| Formula | Space group | Case | Method | Remark | Atomic volume [Å³ per atom] | experimental value |
|---|---|---|---|---|---|---|
| α-Ge | - | - | GFN1-xTB (tight binding) | - | 24.4 | volume = 22.63 Å³/atom (298 K, diffraction) |
| VSe | Cmcm | - | PET-OMat-S (machine-learned potential) | doubtful: it relaxed to a cell whose proportions differ from the given one's by over 8% | 17.9 | VSe (P63/mmc): volume = 16.59 Å³/atom (diffraction) |
| ZrAlInC | P-6m2, no. 187 | - | r²SCAN | - | 16.8 | - |
| Rb2InCuCl6 | Fm-3m, no. 225 | biaxially strained by -1.2% in the (001) plane | PET-OMAD-S (machine-learned potential) | - | 24.7 | - |
| Cu2AlGaO4 | P-3m1 | - | TPSS | - | 10.6 | - |
| CsPbCl2Br perovskite | P4/mmm, no. 123 | - | PBEsol | - | 37.2 | - |
| ZrPt3S6Se2 | P3m1, no. 156 | - | GFN1-xTB (tight binding) | doubtful: it relaxed to a cell whose proportions differ from the given one's by over 8% | 18.0 | - |
| gamma-CuI | F-43m, no. 216 | external pressure of 8 GPa | PBE+D3 | - | 24.6 | CuI (F-43m) at ambient pressure: volume = 27.74 Å³/atom (diffraction) |
| Tl2ZnHgBr6 | P4/mmm | at 4.5 GPa | AM05 | - | 28.1 | - |
| cubic FeF3 | Pm-3m, no. 221 | biaxially strained by +0.8% in the (001) plane | PET-OMat-S (machine-learned potential) | - | 15.1 | unstrained FeF3 (R-3c): volume = 12.98 Å³/atom (diffraction) |
| In2Ga3P5 | R3m, no. 160 | biaxially strained by -2.25% in the (0001) plane | PBEsol | - | 21.5 | - |
| Mg2TiB6 | Cmmm | - | PBE | - | 9.2 | - |
| Co2Al5 | C2/m, no. 12 | - | LDA | - | 13.2 | Co2Al5 (P63/mmc): volume = 13.67 Å³/atom (diffraction) |
| LaYO3 | P3m1 | -2.4% biaxial strain in the (11-20) plane | CHGNet 0.3.0+D3(BJ) (machine-learned potential) | - | 14.7 | - |
| ZnSnPAs | I212121, no. 24 | uniaxial [001] strain of -0.75% | SevenNet-l3i5 (machine-learned potential) | - | 24.7 | - |
| In2GaAlSb4 | P-4m2, no. 115 | biaxially strained by +2.4% in the (001) plane | PBEsol | - | 32.4 | - |
| HfZr2Ti3N6 | Cm, no. 8 | biaxially strained by -1.5% in the (001) plane | r²SCAN | - | 10.5 | - |
| V2C | P-3m1, no. 164 | - | LDA | - | 10.3 | V2C (Pbcn): volume = 10.99 Å³/atom (diffraction) |
| InGaSeTe | Ima2, no. 46 | biaxially strained by +1.5% in the (001) plane | MACE-MPA-0 (machine-learned potential) | - | 30.0 | - |
| Bi | P4/nmm, no. 129 | external pressure of 1 GPa | MACE-MPA-0 (machine-learned potential) | - | 33.9 | Bi (R-3m) at ambient pressure: volume = 35.07 Å³/atom (78 K, diffraction) |
| Pt3NiAl4 | R3 | +2.4% biaxial strain in the (0001) plane | PBEsol | - | 14.3 | - |
| TaNbN2 | Pmm2, no. 25 | ordered, space group Pmm2, 50% unlike pairs | LDA | - | 10.5 | - |
| Nb2S3Se | P3m1, no. 156 | - | PBE+D3(BJ) | - | 19.3 | - |
| HfZrN2 | P4/mmm | +1.6% biaxial strain in the (001) plane | PBE | - | 12.3 | - |
| bcc Mo | - | - | PBE | - | 15.8 | volume = 15.57 Å³/atom (diffraction) |
| MoN | P63/mmc, no. 194 | - | PBE | - | 10.1 | MoN (P63mc): volume = 10.01 Å³/atom (diffraction) |
| SrAl2ZrO6 | R32, no. 155 | external pressure of 12 GPa | rigid-ion Morse (force field) | - | 9.8 | - |
| Cs2Ge2Br3I3 | Pmmm, no. 47 | external pressure of 1 GPa | LDA | - | 33.8 | - |
| LiNbS2 | P-6m2, no. 187 | biaxially strained by -0.5% in the (0001) plane | PBE | - | 16.3 | unstrained LiNbS2 (P63/mmc): volume = 15.49 Å³/atom (diffraction) |
| Sc2Pt3Si2 | Pbam, no. 55 | biaxially strained by +2.25% in the (010) plane | PET-OMAD-S (machine-learned potential) | - | 16.2 | unstrained Sc2Pt3Si2 (Pbam): volume = 15.87 Å³/atom (298 K, diffraction) |
| cubic perovskite PbMoO3 | Pm-3m | - | PBE | - | 13.0 | - |
| Sr2ZrTiO6 | I4/m, no. 87 | - | PBE | - | 13.1 | - |